Calculated properties

r2SCAN gives Cr3Ni3Pd (Imm2) a maximum local magnetic moment of 2.93 μB, a net magnetization of 0.00 T and a modulus of the electron spin polarization P(E_F) of 0.00 %.
r2SCAN gives Al2Cu2NiMn (P4/mmm, tetragonal) a maximum local magnetic moment of 3.90 μB, a net magnetization of 0.00 T, a modulus of the electron spin polarization P(E_F) of 0.00 % and an energy gain of the FM state over the most stable alternative spin configuration of -14.8 meV per magnetic atom.
r2SCAN predicts that CoKCsH3 (Cmcm, orthorhombic) has a maximum local magnetic moment of 1.44 μB, a net magnetization of 0.00 T and an energy gain of the FM state over the most stable alternative spin configuration of -2 meV per magnetic atom.
HSE06 gives VTi2O6 (P4_2/mnm, tetragonal) a maximum local magnetic moment of 0.80 μB, a net magnetization of 0.00 T and an energy gain of the FM state over the most stable alternative spin configuration of -2 meV per magnetic atom.
r2SCAN gives AlPt3O2 (P-3m1, trigonal) (remark: the magnetic order is undecided) a maximum local magnetic moment of 0.28 μB, a net magnetization of 0.07 T, a modulus of the electron spin polarization P(E_F) of 21 % and an energy gain of the FM state over the most stable alternative spin configuration of 0.0 meV per magnetic atom.
r2SCAN predicts that Co3O2F4 (P4_2/mnm, tetragonal) has a maximum local magnetic moment of 2.81 μB, a net magnetization of 0.00 T and an energy gain of the FM state over the most stable alternative spin configuration of -92.4 meV per magnetic atom.
r2SCAN+U+rVV10 gives CoInF7 (P4/nmm) a maximum local magnetic moment of 3.21 μB, a net magnetization of 0.00 T and an energy gain of the FM state over the most stable alternative spin configuration of -28 meV per magnetic atom.
r2SCAN+U+rVV10 gives UMn2HgO6 (R3, rhombohedral) a maximum local magnetic moment of 4.13 μB, a net magnetization of 0.00 T and an energy gain of the FM state over the most stable alternative spin configuration of -23 meV per magnetic atom.
r2SCAN+U gives Fe4MgO5 (C2/m, monoclinic) a maximum local magnetic moment of 3.41 μB, a net magnetization of 0.00 T and an energy gain of the FM state over the most stable alternative spin configuration of -37 meV per magnetic atom.
r2SCAN gives Ba5C2F2 (Cm, monoclinic) (remark: the magnetic order is undecided) a maximum local magnetic moment of 0.10 μB, a net magnetization of 0.01 T and a modulus of the electron spin polarization P(E_F) of 42 %.
r2SCAN predicts that Ca3MoO5 (C2/m) has a maximum local magnetic moment of 0.47 μB, a net magnetization of 0.00 T and an energy gain of the FM state over the most stable alternative spin configuration of -5 meV per magnetic atom.
r2SCAN predicts that Ga8Fe4Sc (I4/mmm, tetragonal) has a maximum local magnetic moment of 2.27 μB, a net magnetization of 0.51 T, a modulus of the electron spin polarization P(E_F) of 35 % and an energy gain of the FM state over the most stable alternative spin configuration of 15 meV per magnetic atom.
As measured, Cu4O3 (I41/amd) has an ordered moment of 0.46 μB (single crystal, for Cu, single-crystal neutron diffraction). r2SCAN+rVV10 predicts that paramelaconite (Cu4O3) has a maximum local magnetic moment of 0.58 μB, a net magnetization of 0.00 T and an energy gain of the FM state over the most stable alternative spin configuration of -30.7 meV per magnetic atom.
r2SCAN+rVV10 predicts that CuNi4Se5 (R3m) (remark: the magnetic order is undecided) has a maximum local magnetic moment of 0.55 μB, a net magnetization of 0.00 T and a modulus of the electron spin polarization P(E_F) of 1 %.
r2SCAN+rVV10 predicts that Co2NbAs3 (P-6m2, hexagonal) (remark: the magnetic order is undecided) has a maximum local magnetic moment of 0.31 μB, a net magnetization of 0.00 T, a modulus of the electron spin polarization P(E_F) of 0.00 % and an energy gain of the FM state over the most stable alternative spin configuration of -1 meV per magnetic atom.
r2SCAN gives Co5MnSc2B2 (P4/mbm, tetragonal) (remark: the magnetic order is undecided) a maximum local magnetic moment of 3.40 μB, a net magnetization of 0.00 T, a modulus of the electron spin polarization P(E_F) of 0.00 % and an energy gain of the FM state over the most stable alternative spin configuration of -4.6 meV per magnetic atom.
r2SCAN+U gives tetragonal Fe2CuO4 (I4_1/amd, tetragonal) a maximum local magnetic moment of 3.97 μB, a modulus of the electron spin polarization P(E_F) of 100 % and an energy gain of the FM state over the most stable alternative spin configuration of -69 meV per magnetic atom.
PBEsol predicts that Sc2MgFeRh2 (P-3m1) has a maximum local magnetic moment of 1.38 μB, a net magnetization of 0.14 T, a modulus of the electron spin polarization P(E_F) of 73 % and an energy gain of the FM state over the most stable alternative spin configuration of 11 meV per magnetic atom.
r2SCAN+rVV10 predicts that Ru3P4 (C2/m, monoclinic) has a maximum local magnetic moment of 0.24 μB, a net magnetization of 0.00 T and a modulus of the electron spin polarization P(E_F) of 7 %.
r2SCAN predicts that GaFe5Mn2N8 (Cmm2, orthorhombic) has a maximum local magnetic moment of 3.27 μB, a net magnetization of 0.20 T and a modulus of the electron spin polarization P(E_F) of 96 %.
r2SCAN+rVV10 gives SrV3NSe4 (Pmmn) a maximum local magnetic moment of 1.55 μB, a net magnetization of 0.00 T and an energy gain of the FM state over the most stable alternative spin configuration of -23 meV per magnetic atom.
r2SCAN predicts that Zn3IrU2 (R-3m, rhombohedral) has a maximum local magnetic moment of 2.33 μB, a net magnetization of 0.00 T, a modulus of the electron spin polarization P(E_F) of 0.00 % and an energy gain of the FM state over the most stable alternative spin configuration of -54 meV per magnetic atom.
r2SCAN gives Sn3Sc2Ba (C2/m, monoclinic) (remark: the magnetic order is undecided) a maximum local magnetic moment of 0.29 μB, a net magnetization of 0.03 T, a modulus of the electron spin polarization P(E_F) of 19 % and an energy gain of the FM state over the most stable alternative spin configuration of 0.0 meV per magnetic atom.
HSE06+D3 gives VGa2CoTe6 (P3m1, trigonal) (remark: the magnetic order is undecided) a maximum local magnetic moment of 2.55 μB, a net magnetization of 0.09 T and an energy gain of the FM state over the most stable alternative spin configuration of -14 meV per magnetic atom.
r2SCAN+rVV10 predicts that NiSi2S5 (I2_12_12_1, orthorhombic) has a maximum local magnetic moment of 1.33 μB, a net magnetization of 0.00 T and an energy gain of the FM state over the most stable alternative spin configuration of -2 meV per magnetic atom.
r2SCAN predicts that AuFeSi2 (Cc, monoclinic) has a maximum local magnetic moment of 0.52 μB, a net magnetization of 0.00 T, a modulus of the electron spin polarization P(E_F) of 0.00 % and an energy gain of the FM state over the most stable alternative spin configuration of -6 meV per magnetic atom.
r2SCAN predicts that Cu3LaO6 (P4/mmm, tetragonal) has a maximum local magnetic moment of 0.48 μB, a net magnetization of 0.00 T, a modulus of the electron spin polarization P(E_F) of 0.00 % and an energy gain of the FM state over the most stable alternative spin configuration of -5 meV per magnetic atom.
r2SCAN gives Pd13Co2Ti2Hf3 (P4/mmm, tetragonal) (remark: the magnetic order is undecided) a maximum local magnetic moment of 1.62 μB, a net magnetization of 0.00 T, a modulus of the electron spin polarization P(E_F) of 0.00 % and an energy gain of the FM state over the most stable alternative spin configuration of -1 meV per magnetic atom.
r2SCAN gives Fe2Ni2BaN4 (P2_1/m, monoclinic) a maximum local magnetic moment of 2.91 μB, a net magnetization of 0.00 T, a modulus of the electron spin polarization P(E_F) of 0.00 % and an energy gain of the FM state over the most stable alternative spin configuration of -200 meV per magnetic atom.
r2SCAN predicts that Nb7Sr9O24 (R-3, rhombohedral) (remark: the magnetic order is undecided) has a maximum local magnetic moment of 0.23 μB, a net magnetization of 0.01 T, a modulus of the electron spin polarization P(E_F) of 23 % and an energy gain of the FM state over the most stable alternative spin configuration of 4 meV per magnetic atom.
r2SCAN+U predicts that Cu9Y2O12 (P4_2/mmc, tetragonal) has a maximum local magnetic moment of 0.60 μB, a net magnetization of 0.00 T and an energy gain of the FM state over the most stable alternative spin configuration of -63.8 meV per magnetic atom.
r2SCAN+U gives Ti2HfO5 (P2_1/c, monoclinic) a maximum local magnetic moment of 0.65 μB, a net magnetization of 0.00 T and an energy gain of the FM state over the most stable alternative spin configuration of -15 meV per magnetic atom.